Calculated properties

According to DFT-PBE, GeSi3 [P-4m2] (-4.5% biaxial strain in the (001) plane, other dimensions held) has a lowest Γ-point phonon frequency excluding acoustic modes (imaginary reported as negative) of 100.7 cm-1. At the PBE+U level, Eu₂Ni₇In₁₆ [Cmmm] shows a unit-cell parameter a of 11.97 angstrom, a b-axis lattice constant of 19.92 angstrom and a c-axis lattice parameter of 4.417 angstrom. At the DFT-PBE level, Mg2GaAl3O8 [C2/m] (-1.6% biaxial strain in the (100) plane) shows a volume of 10 Å³ per atom. At the DFT (r2SCAN) level, MgCuZn4O6 [P3m1] shows a net spin moment of 0.1 Bohr magnetons per atom. At the PET-OMat-S (machine-learned potential) level, MnFe2Pd4Ni5 [Pmmm] shows a bulk modulus B_0 of 166 GPa. At the r2SCAN+D3(BJ)-ATM level, InAl₂P₂N [P3m1] shows a lowest Γ-point phonon frequency excluding acoustic modes (imaginary reported as negative) of 65.38 cm-1. According to DFT-PBEsol, HgZnSSe [P3m1] has a calculated energy gap of 0.0 eV. According to DFT-PBEsol, MgZn₃O₄ [P3m1] (ε = +2% along [0001], all other strain components zero) (remark: doubtful: the differences between the cells may be largely numerical noise or rounding) has a direction-averaged hole mass m_h (harmonic mean) of 0.605 m_0. According to MACE-MPA-0 (machine-learned potential), Sr₂HfZrO₆ [P4/mcc] has a max. Γ phonon freq. (computed cell) of 778.6 cm-1 and a relative energy vs. I4/m ordering of 0.416 meV/atom. At the DFT-PBE level, SnGe₂SiO₈ [Cmm2] ((001) in-plane biaxial strain of +2%, no out-of-plane cell relaxation) shows an average nearest-neighbor distance of 1.885 angstrom, a shortest O–neighbor distance in the first coordination shell of 1.829 angstrom and a longest O–X distance (X = first-shell neighbor) of 2.316 angstrom. At the DFT-PBE level, GeTiO₄ [P-42₁m] (fixed GeSiO₄ cell) shows a direction-averaged hole mass m_h (harmonic mean) of 1.581 m_0. According to DFT-PBE, cubic barium tin oxide (initial structure: P4mm) (remark: doubtful: it includes the strain energy of another functional's geometry) has a formation energy from the elements of -2.1 eV per atom. According to MACE-MPA-0+D3(BJ) (machine-learned potential), BaPbHf₂O₆ [P4/mmm] (P = 5 GPa) has a volume of 14 Å³ per atom. According to SevenNet-0 (machine-learned potential), In₂AlN₃ [Cmc2₁] ((001) in-plane biaxial strain of +3%, no out-of-plane cell relaxation) has a strain energy E_s of 25.45 meV/atom and a mean in-plane stress σ_∥ (positive = tensile) of 9.006 GPa. At the DFT (r2SCAN) level, Hf₂NbTi₅Si₈ [Pmm2] ((010)-plane biaxial strain: -2.4%) shows a volume of 15 Å³ per atom. According to EAM (force field), tetrataenite (FeNi) ((001)-plane biaxial strain: +2%) has a volume of 10 Å³ per atom. When unstrained FeNi (P4/mmm) is measured, the volume is 11.49 Å³/atom (diffraction). According to DFT-PBE, AlSbO₄ (aluminum antimonate) [P3₁21] has a unit-cell parameter a of 5.328 angstrom, a c-axis lattice parameter of 12.00 angstrom, a crystal density of 3.592 g/cm³, an average nearest-neighbor distance of 1.789 angstrom, a shortest Sb–neighbor distance in the first coordination shell of 1.887 angstrom and a longest Sb–X distance (X = first-shell neighbor) of 1.894 angstrom. According to DFT-PBEsol, a sheet of SnBrI (remark: doubtful) has an ionisation energy of 6.3 eV. According to DFT-PBE, monoclinic zirconium molybdate [C2/c] ((010) in-plane biaxial strain of +3%, no out-of-plane cell relaxation) (remark: doubtful) has a strain energy E_s of 17.54 meV/atom. At the HSE06@PBE level, SnGeO₄ [P2₁/c] ((001)-plane biaxial strain: +0.8%) shows a calculated energy gap of 2.3 eV. At the PET-OMat-S (machine-learned potential) level, PdCo₃ [R-3m] shows an elastic constant C44 of 73.89 GPa, a Voigt-Reuss-Hill Poisson ratio ν_VRH of 0.294, a speed of sound (longitudinal, polycrystalline) of 5.593 km s⁻¹, a transverse elastic wave velocity in the polycrystal of 3.020 km s⁻¹ and an elastic Debye temperature θ_D of 436.3 K. At the optB88-vdW level, AlN (aluminum nitride) [P6₃/mmc] shows a CBM effective mass of 0.29 m_0. According to PET-OMAD-S (machine-learned potential), rock salt scandium monosulfide [Fm-3m] ((110)-plane biaxial strain: -1.5%) has a lowest Γ-point phonon frequency excluding acoustic modes (imaginary reported as negative) of 333.2 cm-1. According to DFT (r2SCAN), Cd₅ZnS₅Se [P2] (uniaxially strained by +3% along [001]) has a unit-cell parameter a of 5.788 angstrom, a b-axis lattice constant of 5.755 angstrom, a c-axis lattice parameter of 9.500 angstrom, a crystal density of 4.793 g/cm³, an average nearest-neighbor distance of 2.479 angstrom and a shortest Zn–neighbor distance in the first coordination shell of 2.361 angstrom. According to DFT-PBEsol, Ti8Si5Ge3 [P2/m] (+3% biaxial strain in the (001) plane) has a unit-cell parameter a of 4.455 angstrom, a b-axis lattice constant of 3.724 angstrom, a c-axis lattice parameter of 14.67 angstrom, a crystal density of 5.085 g/cm³, an average nearest-neighbor distance of 2.603 angstrom and a shortest Ti–neighbor distance in the first coordination shell of 2.580 angstrom. At the optB88-vdW level, Na₆ZnSb₂ [C2/m] shows a formation energy from the elements of -0.3 eV per atom. At the AM05 level, AlCu [Pm-3m] shows a mean density of states in a window of roughly ±0.2 eV centred on E_F of 0.315 states/eV per atom. At the PW91 level, LiBaP [P-6m2] (fixed LiBaAs cell) shows a calculated E_g (direct) of 0.742 eV. At the SCAN level, TiPtAl₂ [Pmc2₁] (remark: doubtful: it includes the strain energy of another functional's geometry) shows a formation energy from the elements of -0.8 eV per atom. According to DFT (LDA), Tl₂TeCl₆ [Fm-3m] ((001)-plane biaxial strain: +1.5%) (remark: doubtful) has a direction-averaged hole mass m_h (harmonic mean) of 2.130 m_0. According to DFT-PBE, Ge₃SiO₈ [P2] (uniaxially strained by +1.5% along [100]) has a strain energy E_s of 1.760 meV/atom and a uniaxial stress σ (positive in tension) of 4.465 GPa. According to DFT-PBEsol, a 2D slab of Hf₂ZrS₂Se₄ (strained +2% along both in-plane axes) has an EA of 5.2 eV.